Calculated properties

We ran MS-B86bl on LiVPb2O6 [R3] (remark: doubtful: it includes the strain energy of another functional's geometry) and found that its energy of formation is -1.45 eV/atom.
We ran hybrid DFT (HSE06) on LaGeNbO₆ [P3̄1c, No. 163] and found that its theoretical smallest direct gap is 4.771 eV, its shear modulus (Hill average) is 60.12 GPa, its Young's modulus (Hill average) is 159.7 GPa, its elastic constant C11 is 287.9 GPa, its elastic constant C12 is 141.2 GPa and its elastic constant C13 is 99.24 GPa.
When ordered NaZn₀.₅Cd₀.₅As [P4̄m2, No. 115] is calculated with DFT (PBEsol), the volume is 21.6 Å³/atom.
We ran PBEsol+DMFT on NbMo3CN3 [P3m1] and found that its largest lasting moment of a d shell in the paramagnet is 0.093 μB, its largest instantaneous moment of a d shell is 1.722 μB and its mass enhancement of the quasiparticles is 1.115.
We ran WC on Mg₂GeTe₄ [I4̄2m, No. 121] and found that its lowest optical phonon at the zone centre (negative if imaginary) is 45.44 cm⁻¹.
We ran hybrid DFT (HSE06) on WB₂ [R3̄m, No. 166] and found that its bulk modulus is 333 GPa. As measured, WB2 (P63/mmc) has a bulk modulus of 349 GPa (powder, ultrasonic).
When C₆H₃Cl₃ [C2/c, No. 15] (at p = 2 GPa) is calculated with HSEsol, the mean electron mass is 2.71 m_e.
We ran hybrid DFT (HSE06) on HfCoF₆ [R3̄, No. 148] and found that its largest spin moment on one atom is 2.794 μB.
We ran DFT (r2SCAN) on NiPt₇Ge₄ [C2/m, No. 12] and found that its density of states within about 0.4 eV of the Fermi level is 0.329 states/eV per atom.
We ran DFT (PBEsol) on Pd₆Pt₂Fe [C2/m, No. 12] (shear strain of +1.5% between the [001] and [010] directions) and found that its mean distance to the nearest neighbour is 2.678 Å, its shortest distance from Fe to its first shell of neighbours is 2.671 Å and its longest distance from Fe to its first shell of neighbours is 2.741 Å.
We ran DFT (PBEsol) on Al₂Fe₃ [Fdd2, No. 43] and found that its density of states within about 0.2 eV of the Fermi level is 0.785 states/eV per atom, its spin polarisation near the Fermi level is -37.18 % and its largest spin moment on one atom is 2.049 μB.
We ran vdW-DF-C09 on ordered NaHgAs₀.₅P₀.₅ [P4̄m2, No. 115] (remark: doubtful: it includes the strain energy of another functional's geometry) and found that its energy of formation is -0.30 eV/atom.
When ReVSe₄ [Cm, No. 8] (at p = 4 GPa) is calculated with HSE06+D3(BJ) (remark: doubtful: differences from other cells or methods may come from unequal k-meshes, smearings or other settings), the density of states within about 0.2 eV of the Fermi level is 0.220 states/eV per atom.
When In₂Ba [P6/mmm, No. 191] is calculated with DFT (PBEsol), the highest zone-centre vibration of the computed cell is 146.8 cm⁻¹.
We ran MACE-MPA-0 (machine-learned potential) on Ta3FeNi [Cmme] and found that its volume is 15.3 Å³/atom.
When Pd₆Ca₂B [Fm3̄m, No. 225] is calculated with DFT (PBEsol), the Poisson's ratio (Hill average) is 0.324, the longitudinal speed of sound in a polycrystal is 4.852 km/s, the transverse speed of sound in a polycrystal is 2.474 km/s and the elastic Debye temperature is 330.8 K.